Computed values

crystal  space group  theory  volume [Å³ per atom]  experiment
rhombohedral Ba₁₅O₄₈SnTi₄Zr₁₂  R3m, #160  r2SCANh  14.3  -
tetragonal HgMoO₄ (mercuric molybdate)  I4₁/a, #88  hybrid DFT (HSE06)  13.1  HgMoO4 (C2/c): volume = 13.58 Å³/atom (diffraction)